Simulation summary

Measurements on Mo3Si (Pm-3n) find a Debye temperature of 450 K. DFT-PBEsol predicts that A15 Mo3Si has a polycrystalline Poisson's ratio ν (Hill average) of 0.279, a longitudinal wave speed cL in a polycrystal of 7.066 km s⁻¹, a polycrystalline shear wave velocity of 3.911 km s⁻¹ and a θD from elastic constants of 533.2 K.

DFT (LDA) gives antifluorite Rb2Se (Fm-3m) a polycrystalline Poisson's ratio ν (Hill average) of 0.327, a longitudinal wave speed cL in a polycrystal of 2.822 km s⁻¹, a polycrystalline shear wave velocity of 1.432 km s⁻¹ and a θD from elastic constants of 140.4 K.

DFT-PBEsol gives vacancy-ordered double perovskite Rb2TeBr6 (Fm-3m) a polycrystalline Poisson's ratio ν (Hill average) of 0.283, a longitudinal wave speed cL in a polycrystal of 2.264 km s⁻¹, a polycrystalline shear wave velocity of 1.245 km s⁻¹ and a θD from elastic constants of 127.3 K.

When KF (Fm-3m) is measured, the Poisson's ratio is 0.28, the longitudinal speed of sound is 4.64 km/s (at 298 K), the transverse speed of sound is 2.587 km/s (298 K) and the Debye temperature is 335 K (from measurements near half the Debye temperature). DFT-PBE predicts that carobbiite (KF) has a polycrystalline Poisson's ratio ν (Hill average) of 0.259, a longitudinal wave speed cL in a polycrystal of 4.604 km s⁻¹, a polycrystalline shear wave velocity of 2.625 km s⁻¹ and a θD from elastic constants of 320.6 K.

DFT-PBEsol predicts that BeZnS2 (P-4m2) ([100] axis strained uniaxially by +1%) has a polycrystalline Poisson's ratio ν (Hill average) of 0.273, a longitudinal wave speed cL in a polycrystal of 6.552 km s⁻¹, a polycrystalline shear wave velocity of 3.664 km s⁻¹ and a θD from elastic constants of 475.8 K.

In the lab, unstrained BAs (cubic, F-43m) shows a Poisson's ratio of 0.22. In the lab, unstrained BAs (zincblende, F-43m) shows a Debye temperature of 800 K. DFT-PBEsol predicts that cubic BAs (biaxially strained by +1.6% in the (111) plane) has a polycrystalline Poisson's ratio ν (Hill average) of 0.128, a longitudinal wave speed cL in a polycrystal of 7.531 km s⁻¹, a polycrystalline shear wave velocity of 4.921 km s⁻¹ and a θD from elastic constants of 667.1 K.

DFT-PBEsol predicts that NaCl-type ScP has a polycrystalline Poisson's ratio ν (Hill average) of 0.238, a longitudinal wave speed cL in a polycrystal of 7.441 km s⁻¹, a polycrystalline shear wave velocity of 4.363 km s⁻¹ and a θD from elastic constants of 548.2 K.

When CdSe (P63mc) is measured, the Poisson's ratio is 0.37, the longitudinal speed of sound is 3.86 km/s (300 K), the transverse speed of sound is 1.622 km/s (polycrystal, 295 K, ultrasonic pulse-echo) and the Debye temperature is 181 K. DFT-PBEsol predicts that zinc-blende CdSe has a polycrystalline Poisson's ratio ν (Hill average) of 0.366, a longitudinal wave speed cL in a polycrystal of 3.591 km s⁻¹, a polycrystalline shear wave velocity of 1.652 km s⁻¹ and a θD from elastic constants of 182.0 K.